Calculated properties

DFT-PBEsol run on Zn2Pb2S3Se (space group R-3m) finished: N(E) within ~0.2 eV of E_F = 0.056 states/eV per atom
r2SCAN+SOC run on Al2Sr (space group I41/amd) finished: N(E) within ~0.2 eV of E_F = 0.594 states/eV per atom
BEEF-vdW run on Sn2ZrTe6 (space group C2/m) (remark: doubtful: it relaxed to a cell whose proportions differ from the given one's by over 8%) finished: N(E) within ~0.2 eV of E_F = 0.596 states/eV per atom
hybrid DFT (HSE06) run on IrSrGe2 (space group R-3m), under biaxial strain of +2.25% in the (0001) plane finished: N(E) within ~0.2 eV of E_F = 0.569 states/eV per atom, mean Fermi velocity ⟨v_F⟩ = 4.409 10⁵ m/s, ΔE vs. the undeformed cell = 13.88 meV atom⁻¹, average of the two in-plane principal stresses (tension taken as positive) = 4.482 GPa
hybrid DFT (HSE06) run on Ta4Ti (space group R-3m), under biaxial strain of -3.6% in the (0001) plane finished: N(E) within ~0.2 eV of E_F = 1.193 states/eV per atom, ΔE vs. the undeformed cell = 54.08 meV atom⁻¹, average of the two in-plane principal stresses (tension taken as positive) = -12.87 GPa
DFT (LDA) run on Li2CaSr3 (space group P4/mmm) finished: N(E) within ~0.2 eV of E_F = 1.071 states/eV per atom
DFT-PBEsol run on Co2SrGe2 (space group I4/mmm) finished: N(E) within ~0.2 eV of E_F = 0.468 states/eV per atom, Drude plasma energy ħω_p averaged over directions = 3.481 eV, bare in-plane plasma frequency ω_p,ab = 3.082 eV, unscreened plasma frequency along c = 4.166 eV, bulk resistivity × MFP, directional mean = 19.34 10⁻¹⁶ Ω m², ab-plane ρ × λ = 21.39 10⁻¹⁶ Ω m²
hybrid DFT (HSE06) run on CuV3 (space group Cmmm), P = 20 GPa finished: N(E) within ~0.2 eV of E_F = 0.588 states/eV per atom, mean Fermi velocity ⟨v_F⟩ = 4.691 10⁵ m/s
WC run on β-molybdenum digermanide, under +4.5% shear between [001] and [100] finished: N(E) within ~0.2 eV of E_F = 0.267 states/eV per atom, mean Fermi velocity ⟨v_F⟩ = 4.013 10⁵ m/s, ΔE vs. the undeformed cell = 14.08 meV atom⁻¹, shear stress = 6.704 GPa
r2SCAN+D3(BJ)+SOC run on Sn3TaC (space group Pm-3m) finished: N(E) within ~0.2 eV of E_F = 0.683 states/eV per atom
optB88-vdW run on Sn8AuAg (space group C222) finished: N(E) within ~0.2 eV of E_F = 0.489 states/eV per atom
AM05 run on B4AlSb3As2 (space group Imm2), +0.75% uniaxial strain along [001] finished: N(E) within ~0.2 eV of E_F = 0.078 states/eV per atom
r2SCAN+SOC run on B1 tantalum(IV) carbide, +4.5% [110] uniaxial strain, lateral dimensions fixed finished: N(E) within ~0.2 eV of E_F = 0.317 states/eV per atom, mean Fermi velocity ⟨v_F⟩ = 9.454 10⁵ m/s, Drude plasma energy ħω_p averaged over directions = 8.129 eV, bulk resistivity × MFP, directional mean = 7.237 10⁻¹⁶ Ω m², ΔE vs. the undeformed cell = 38.47 meV atom⁻¹, σ_uniaxial (tensile > 0) = 23.84 GPa [measured: unstrained TaC (Fm-3m): plasma energy = 7.9 eV (fit to optical phase data)]
DFT-PBEsol run on Ca2Pd4SiGeP2 (space group Amm2) finished: N(E) within ~0.2 eV of E_F = 0.421 states/eV per atom, Hill-averaged shear modulus G_H = 43.03 GPa, Hill-averaged Young's modulus = 115.0 GPa, Poisson's ratio (Voigt–Reuss–Hill average) = 0.337, speed of sound (longitudinal, polycrystalline) = 5.163 km s⁻¹, S-wave velocity of the polycrystalline material = 2.563 km s⁻¹
DFT (r2SCAN) run on Cd2Sc (space group P6/mmm) finished: N(E) within ~0.2 eV of E_F = 0.728 states/eV per atom, mean Fermi velocity ⟨v_F⟩ = 5.044 10⁵ m/s, Hill-averaged shear modulus G_H = 39.03 GPa, Hill-averaged Young's modulus = 98.71 GPa, C11 = 143.9 GPa, C12 = 50.32 GPa
DFT-PBEsol run on Ga4N2PAs (space group Pm) finished: N(E) within ~0.2 eV of E_F = 0.112 states/eV per atom
hybrid DFT (HSE06) run on Au3GeBi2 (space group I4/mmm) finished: N(E) within ~0.2 eV of E_F = 0.379 states/eV per atom
hybrid DFT (HSE06) run on Al3NSb2 (space group I-4m2) finished: N(E) within ~0.2 eV of E_F = 0.048 states/eV per atom
DFT (LDA) run on Sc3Sb2 (space group R-3m), in the Sc3Bi2 lattice finished: N(E) within ~0.2 eV of E_F = 1.078 states/eV per atom
vdW-DF3-opt2 run on Al3Mo (space group P63/mmc), in the TiAl3 lattice finished: N(E) within ~0.2 eV of E_F = 0.806 states/eV per atom
r2SCAN+SOC run on Al2Ir2La (space group I4/mmm), in the LaIr2Ga2 lattice finished: N(E) within ~0.2 eV of E_F = 0.503 states/eV per atom
hybrid DFT (HSE06) run on Al2Ga2Cd3ZnCa2 (space group C2) finished: N(E) within ~0.2 eV of E_F = 0.265 states/eV per atom
r2SCAN+rVV10 run on Sn2CuAuPt4 (space group Amm2), in the Ni4AuCuSn2 lattice finished: N(E) within ~0.2 eV of E_F = 0.359 states/eV per atom
v2-sregTM run on Ir3Cr (space group Pm-3m), under biaxial strain of -1.5% in the (110) plane finished: N(E) within ~0.2 eV of E_F = 0.683 states/eV per atom, mean Fermi velocity ⟨v_F⟩ = 5.725 10⁵ m/s, near-E_F spin polarization = 43.19 %, largest on-site spin moment = 1.893 μ_B